DFT results

Calculations on cubic Laves phase Ir2Y with LDA yield an a-axis lattice constant of 7.444 angstrom. As measured, it has a = 7.5 Å (diffraction).

With PBE, we obtain for Li2CdGeS4 (space group Pmn21) an a-axis lattice constant of 7.838 angstrom, a cell length b of 6.904 angstrom and a lattice parameter c of 6.456 angstrom. Experiment gives it a = 7.737, b = 6.85, c = 6.369 Å (single crystal, 295 K, single-crystal X-ray diffraction, on the paper's own axes).

Calculations on NdGaO3 (space group Pnma) with HSEsol yield an a-axis lattice constant of 5.477 angstrom, a cell length b of 7.643 angstrom and a lattice parameter c of 5.379 angstrom. Measurements on NdGaO3 (Pnma) find a = 3.851 Å (perovskite, pseudocubic one-formula cell, on the paper's own axes).

With vdW-DF3-opt2, we obtain for hcp Co (space group P6_3/mmc) an a-axis lattice constant of 2.473 angstrom and a lattice parameter c of 3.995 angstrom. As measured, Co (P63/mmc) has a = 2.507, c = 4.069 Å (hcp, 298 K).

Calculations on Th2Cu3K3S7 (space group Cmcm) with optB88-vdW yield an a-axis lattice constant of 4.061 angstrom, a cell length b of 14.009 angstrom and a lattice parameter c of 24.722 angstrom.

With LDA, we obtain for CeB6 (space group Pm-3m) an a-axis lattice constant of 4.057 angstrom. In the lab, it shows a = 4.141 Å (cubic hexaboride).

Calculations on orthorhombic SiS2 (space group Ibam) with MS2 yield an a-axis lattice constant of 6.033 angstrom, a cell length b of 10.123 angstrom and a lattice parameter c of 5.588 angstrom. In experiments on it, a = 5.564 Å (structure determination, on the paper's own axes).

With PBE, we obtain for Rb3Ti3O(PO4)3(P2O7) (space group Pca21) an a-axis lattice constant of 18.634 angstrom, a cell length b of 6.375 angstrom and a lattice parameter c of 15.045 angstrom. In the lab, Rb3Ti3O(PO4)3(P2O7) (Pca21) shows a = 18.297, b = 6.304, c = 14.794 Å (orthorhombic, single crystal, 296.15 K, single-crystal XRD, on the paper's own axes).

Calculations on åkermanite (MgCa2Si2O7) with B3LYP yield an a-axis lattice constant of 7.878 angstrom and a lattice parameter c of 5.043 angstrom. Experimentally, it has a = 7.835, c = 5.01 Å (akermanite, single crystal, X-ray diffraction).

With PBE0, we obtain for Cs5P5Se12 (space group P-4) an a-axis lattice constant of 14.294 angstrom and a lattice parameter c of 7.691 angstrom. Experimentally, it has a = 13.968, c = 7.546 Å (292 K, diffraction).

Calculations on T′-Nd2CuO4 (space group I4/mmm) with r2SCAN+D3 yield an a-axis lattice constant of 3.938 angstrom and a lattice parameter c of 12.214 angstrom. Measurements on it find a = 3.941, c = 12.163 Å (Nd2CuO4 type (T')).

Calculations on TbRbSe2 (space group R-3m) with r²SCAN yield an a-axis lattice constant of 4.235 angstrom and a lattice parameter c of 23.865 angstrom. Experiment gives it a = 4.22, c = 23.631 Å (153 K, X-ray diffraction).

Calculations on cubic Laves phase Ir2La with LAK yield an a-axis lattice constant of 7.797 angstrom. Experimentally, it has a = 7.686 Å (C15 Cu2Mg type).

With optB88-vdW, we obtain for tetragonal TlSe an a-axis lattice constant of 8.119 angstrom and a lattice parameter c of 7.132 angstrom. When it is measured, a = 8.036 Å (B37 type, X-ray diffraction).

With r2SCAN+rVV10, we obtain for GaN an a-axis lattice constant of 3.176 angstrom and a lattice parameter c of 5.173 angstrom. As measured, it has a = 3.189, c = 5.182 Å (hexagonal, 300 K).

Calculations on Ba (space group Im-3m) with rVV10 yield an a-axis lattice constant of 4.928 angstrom. In experiments on Ba (Im-3m), a = 5.03 Å (bcc).

Calculations on WK2O4 (space group C2/m) with r²SCAN yield an a-axis lattice constant of 12.376 angstrom, a cell length b of 6.090 angstrom, a lattice parameter c of 7.535 angstrom and a β of 115.79 °. Experimentally, it has a = 12.39, b = 6.105, c = 7.56 Å (crystal structure determination, on the paper's own axes).

With vdW-DF2, we obtain for half-Heusler SnNiHf (space group F-43m) an a-axis lattice constant of 6.262 angstrom. In the lab, SnNiHf (F-43m) shows a = 6.083 Å (quoted from Jeitschko).

With AM05, we obtain for MoAg2I4O14 (space group C2/c) an a-axis lattice constant of 12.378 angstrom, a cell length b of 5.753 angstrom, a lattice parameter c of 17.474 angstrom and a β of 98.43 °.

Calculations on spinel Cr2MnS4 (space group Fd-3m) with SCAN yield an a-axis lattice constant of 10.070 angstrom. Experimentally, it has a = 10.055 Å (cubic).

Calculations on CrSi (space group P213) with vdW-DF2 yield an a-axis lattice constant of 4.677 angstrom. In the lab, CrSi (P213) shows a = 4.62 Å (B20 (FeSi type)).

With rVV10, we obtain for NaCl-type YbSe an a-axis lattice constant of 5.873 angstrom. Experiment gives it a = 5.934 Å.

Calculations on Ag2Lu (space group I4/mmm) with B3LYP yield an a-axis lattice constant of 3.719 angstrom and a lattice parameter c of 9.311 angstrom. As measured, Ag2Lu (I4/mmm) has a = 3.628, c = 9.113 Å (MoSi2 type).

Calculations on CaF2 (space group Fm-3m) with B3LYP yield an a-axis lattice constant of 5.497 angstrom. In the lab, it shows a = 5.451 Å (100 K, diffraction).

With PBEsol, we obtain for TaMn2 (space group P63/mmc) an a-axis lattice constant of 4.747 angstrom and a lattice parameter c of 7.813 angstrom. Experiment gives TaMn2 (P63/mmc) a = 4.86, c = 7.94 Å (MgZn2 type (C14)).

With rev-vdW-DF2, we obtain for Na2SrGeS4 (space group R3c) an a-axis lattice constant of 23.559 angstrom and a lattice parameter c of 6.941 angstrom. As measured, Na2SrGeS4 (R3c) has a = 23.543, c = 6.946 Å (296 K, diffraction).

Calculations on P2Se5 (space group P2_1/c) with PBE0 yield an a-axis lattice constant of 7.184 angstrom, a cell length b of 22.424 angstrom, a lattice parameter c of 6.320 angstrom and a β of 115.18 °.

With rVV10, we obtain for Tl (space group P63/mmc) an a-axis lattice constant of 3.587 angstrom and a lattice parameter c of 5.650 angstrom. Experimentally, it has a = 3.46 Å (hex).

Calculations on Nb3CuO8 (space group P2_1/c) with revPBE+D3 yield an a-axis lattice constant of 7.532 angstrom, a cell length b of 5.056 angstrom, a lattice parameter c of 15.296 angstrom and a β of 107.19 °. In experiments on it, a = 7.536 Å (powder X-ray diffraction, on the paper's own axes).

Calculations on η-Ni2Ti4O with r2SCAN+D4 yield an a-axis lattice constant of 11.254 angstrom. Experiment gives it a = 11.328 Å (X-ray and neutron powder diffraction).

Calculations on trigonal Te (space group P3121) with PBEsol yield an a-axis lattice constant of 4.314 angstrom and a lattice parameter c of 5.955 angstrom. Experiment gives it a = 4.45, c = 5.92 Å (hexagonal).

Calculations on BaHgS2 (space group Pmc21) with MS2 yield an a-axis lattice constant of 4.247 angstrom, a cell length b of 14.386 angstrom and a lattice parameter c of 7.358 angstrom. Experimentally, BaHgS2 (Pmc21) has a = 4.217, b = 14.409, c = 7.335 Å (296 K, diffraction, on the paper's own axes).